Calculated properties

Task: estimate the r2SCAN result for Rh3ZnGa2 (P4/mmm).
Answer: volume per atom 13 Å3/atom

As measured, unstrained KNbO3 (P4mm) has a volume of 12.98 Å³/atom (diffraction).
Q: What does MS0 give for rhombohedral KNbO3 (R3m) (+2.4% biaxial strain in the (11-20) plane)?
A: The volume per atom is 14 Å3/atom.

Task: estimate the PBEsol result for CsKBr2 (Fm-3m).
Answer: volume per atom 35 Å3/atom

Q: What does r²SCAN+D3(BJ)-ATM give for WMoSiN (Pmm2)?
A: The volume per atom is 13 Å3/atom.

Experiment gives CdS (F-43m) a volume of 24.81 Å³/atom (diffraction).
Task: estimate the Stillinger-Weber (force field) result for CdS (P42/mnm).
Answer: volume per atom 27 Å3/atom

Q: What does Hartree-Fock give for MgCdSi2Sb4 (I-4)?
A: The volume per atom is 32 Å3/atom.

Task: estimate the optPBE-vdW result for WTa2V3C3 (P3m1).
Answer: volume per atom 12 Å3/atom

Task: estimate the r²SCAN+D3(BJ) result for Y3C2 (R-3m).
Answer: volume per atom 21 Å3/atom

Task: estimate the r2SCAN result for NaAlSe2 (C2/c) (+0.8% biaxial strain in the (001) plane).
Answer: volume per atom 25 Å3/atom

Q: What does HSE06 give for AuAlS2 (I-42d)?
A: The volume per atom is 21 Å3/atom.

Task: estimate the AM05 result for Y2GeMoO8 (I-4).
Answer: volume per atom 12 Å3/atom

Task: estimate the GFN1-xTB (tight binding) result for Ga4NP2As (Pm).
Answer: volume per atom 20 Å3/atom

In experiments on LuTaO4 (P2/c), the volume is 11.92 Å³/atom (diffraction).
Q: What does LDA give for M'-LuTaO4?
A: The volume per atom is 11 Å3/atom.

Q: What does MS-B86bl give for CaCdPH (P63mc)?
A: The volume per atom is 20 Å3/atom.

Task: estimate the GAM result for antiperovskite Co3InN.
Answer: volume per atom 12 Å3/atom

Task: estimate the HSEsol result for Ta4ZnC2P (P-6m2).
Answer: volume per atom 14 Å3/atom

Task: estimate the PET-OMAD-S (machine-learned potential) result for Zr2SiGeO8 (I-4).
Answer: volume per atom 10 Å3/atom

Q: What does mBEEF give for Ca2YS3 (P-3m1) (-1.5% uniaxial strain along [0001])?
A: The volume per atom is 23 Å3/atom.

Task: estimate the MACE-MPA-0 (machine-learned potential) result for Ba2Co3S5 (Cmmm) (remark: not the ground state; doubtful: it relaxed to a cell whose proportions differ from the given one's by over 8%).
Answer: volume per atom 23 Å3/atom

Task: estimate the vdW-DF result for HfReS2Te2 (P3m1).
Answer: volume per atom 26 Å3/atom

Q: What does r²SCAN+D3(BJ) give for KS (P63/mmc)?
A: The volume per atom is 29 Å3/atom.

Q: What does B3PW91 give for K2MgHfTe4 (I-42m)?
A: The volume per atom is 36 Å3/atom.

Task: estimate the r2SCAN result for Hf2WAl3 (R-3m) (+1.5% uniaxial strain along [0001]).
Answer: volume per atom 18 Å3/atom

Task: estimate the MACE-MPA-0 (machine-learned potential) result for AgAuIn2 (P4/mmm) (at 10 GPa).
Answer: volume per atom 19 Å3/atom